Formula; Space group; Method; Cell volume per atom [Å^3/atom]; experiment
low quartz (SiO₂); -; SevenNet-0 (machine-learned potential); 13.4; volume 12.57 Å³/atom (diffraction)
LaOI; P4/nmm; PBE+D3(BJ); 25.7; volume 26.12 Å³/atom (diffraction)
CuAu-ordered AlGaN₂; -; r²SCAN; 10.9; -
In₂GaAlO₆; R3; MACE-MPA-0+D3(BJ) (machine-learned potential); 10.8; -
HfNi3; P63/mmc; GGA-PBE; 12.9; -
Al₃GaAs₄; P-43m; PBE+D3; 23.2; -
Bi₂Te₃; R-3m; LDA; 32.6; volume 33.95 Å³/atom (diffraction)
zinc-blende AlP; F-43m; PET-MAD-S 1.6 (machine-learned potential); 20.5; -
Pb₅S₄Se; P-1; PET-OMat-S (machine-learned potential); 27.6; -
K₃SO₂; P3; LDA; 20.3; -
zinc-blende SnSi; -; GFN1-xTB (tight binding); 27.4; -
Si2SnGe; P21/m; GFN1-xTB (tight binding); 24.9; -